half-Heusler UPtSn: theory against experiment

### Lattice constant a
| source | value | notes |
|---|---|---|
| GGA-PBEsol | 6.568 Å | calculated |
| lab | 6.617 Å | diffraction |
| lab | 6.611 Å | - |

### Volume
| source | value | notes |
|---|---|---|
| MACE-MPA-0 (machine-learned potential) | 24.8 Å³/atom | calculated |
| r²SCAN | 24.67 Å³/atom | calculated |
| LDA | 23.12 Å³/atom | calculated |
| r²SCAN+rVV10 | 24.35 Å³/atom | calculated |
| GGA-PBEsol | 23.61 Å³/atom | calculated |
| HSE | 24.63 Å³/atom | calculated |
| HSE03 | 24.65 Å³/atom | calculated |
| lab | 24.14 Å³/atom | diffraction |

### Debye temperature
| source | value | notes |
|---|---|---|
| LDA | 207.7 K | calculated |
| GGA-PBEsol | 205.9 K | calculated |
| MACE-MPA-0 (machine-learned potential) | 202.6 K | calculated |
| lab | 185 K | MgAgAs type |